DFT results

## Hf2ZrPd9 (space group P4/mmm), neutral H interstitial, 24-atom cell
optB86b-vdW results
remark: doubtful: the average over energy may be far from the value at the Fermi level itself, and can even change the other way
near-Fermi-level density of states (DOS, window half-width ≈ 0.4 eV): 0.324 states/eV per atom

## YNbO4 (space group P2/c)
r2SCAN results
computed bandgap: 3.88 eV
measured: YNbO4 (monoclinic fergusonite, C2/c): band gap = 4.55 eV (powder, UV-vis diffuse reflectance)

## monoclinic K2CaSn2S4 (space group C2/m)
r2SCAN+D3(BJ) results
computed bandgap: 1.35 eV

## Co3Te4 (space group R-3m), neutral Co vacancy (next to 6 Te), 28-atom cell, Co-rich
PET-OMat-S (machine-learned potential) results
remark: doubtful: it includes the strain energy of another functional's geometry
defect formation enthalpy ΔHf: 1.47 eV

## orthorhombic Ca4Mn5CuNi2As8 (space group Fmm2)
PET-OMat-S (machine-learned potential) results
V/N: 17.8 Å^3/atom

## orthorhombic CaAgAsO4 (space group Cmcm), neutral O vacancy (site 2 of 2), 28-atom cell, chemical potentials of the pure elements
PBEsol results
defect formation enthalpy ΔHf: 2.80 eV

## orthorhombic Ti7WSn2C4P2 (space group Aem2), widely separated impurity pair
r2SCAN+SOC results
near-Fermi-level density of states (DOS, window half-width ≈ 0.4 eV): 0.413 states/eV per atom

## rhombohedral InAlSb2 (space group R3m), Ge on the Al site, substituted fraction x = 1/7
LDA results
remark: doubtful: it includes the strain energy of another functional's geometry
substitutional energy: 1.25 eV